First-principles data

Within DD-r2SCANH with spin-orbit coupling, trigonal LaTiSbO₆ (P312) is found to have an energy by which the lowest direct gap exceeds the band gap with the DD-r2SCANH functional of 0.14 eV.

Within r2SCAN+D4, rhombohedral zirconium monochloride (R3̄m) is found to have a mean atomic volume of 23.0 Å3/atom. In the lab, it shows a volume of 22.37 Å³/atom (diffraction).

Within GGA-PBEsol, tetragonal BTO (P4mm) (remark: without LO-TO splitting) is found to have an ω_max(Γ) of 724 cm-1. In the lab, BaTiO3 (tetragonal perovskite, P4mm) shows a highest zone-centre phonon of 520 cm⁻¹ (powder, 300 K, Raman spectroscopy).

orthorhombic cesium metatitanate (Cmcm) was studied in r²SCAN, where its total magnetic moment per atom equals 0.00 μB/atom.

tetragonal KNaAl₂Te₄ (P4/mcc) was studied in r2SCAN+rVV10, where its formation enthalpy equals -0.88 eV per atom.

Within r²SCAN, trigonal AgZnAl (P3̄m1) is found to have a formation enthalpy of 0.00 eV per atom.

Within r2SCAN+U, trigonal ZnMnO₂ (P3m1) is found to have a mean atomic volume of 12.6 Å3/atom.

Within PBEsol, at 300 K with vibrations, rhombohedral niobium diboride (R3̄m) is found to have a vibrationally corrected PBEsol equilibrium volume at room temperature of 9.81 Å3/atom.

Within r2SCAN+rVV10, rhombohedral manganese phosphorus triselenide (R3̄) is found to have a calculated band gap Eg of 1.58 eV. In experiments on MnPSe3 (R-3), the band gap is 2.27 eV (rhombohedral van der Waals layered, optical absorption).

Zr2Ta5In (P4/mmm) was studied in GGA-PBEsol, where its formation enthalpy equals -0.07 eV per atom.

LaBN2 (R-3m) was studied in r2SCAN, of the electrons alone, at long wavelengths, where its optical refractive index equals 2.111 and its refractive index anisotropy (Δn) equals 0.252.

tetragonal ZnBe₄S₅ (I4̄) (temperature: 300, bands: hse06, carriers: holes, doping: 19) was studied in derived from HSE06 and from r2SCAN's bands fitted to HSE06's (with spin-orbit coupling), where its calculated Eg^SOC equals 4.15 eV.

Within r2SCAN+rVV10, tetragonal HfPb₉ (P4/mmm) is found to have a charge-current spin polarization Pj (majority spin positive) of 0.0 %, an rms electron velocity at the Fermi level of 8.53 10⁵ m/s, a lowest Drude plasma frequency in any crystal direction of 4.07 eV, a resistivity–MFP product of 12.7 10⁻¹⁶ Ω m², a best-axis resistivity scaling figure of merit ρ0 × λ of 10.0 10⁻¹⁶ Ω m² and a ρλ figure of merit along the least favorable axis of 26.8 10⁻¹⁶ Ω m².

Within r²SCAN, BeZr3N4 (R3m) (wavelength: 633, thickness: 10) is found to have a lowest of the three principal plasma energies of 0.53 eV, a transparency bandwidth above the lowest plasmon energy of 0.29 eV, a reflectance (633 nm) of 65 %, a −Re(ε)/Im(ε) at a wavelength of 633 nm of 0.59, a lightness in CIE L*a*b* colour space of 82 and a redness (a*) of -4.

Within linear response in PBEsol, hexagonal KRh₆Sb₄ (P6̄m2) is found to have a λ of 0.36.

cubic Li₂ZnGa (F4̄3m) was studied in isotropic Eliashberg theory in PBEsol, where its isotropic Eliashberg Tc equals 0.1 K.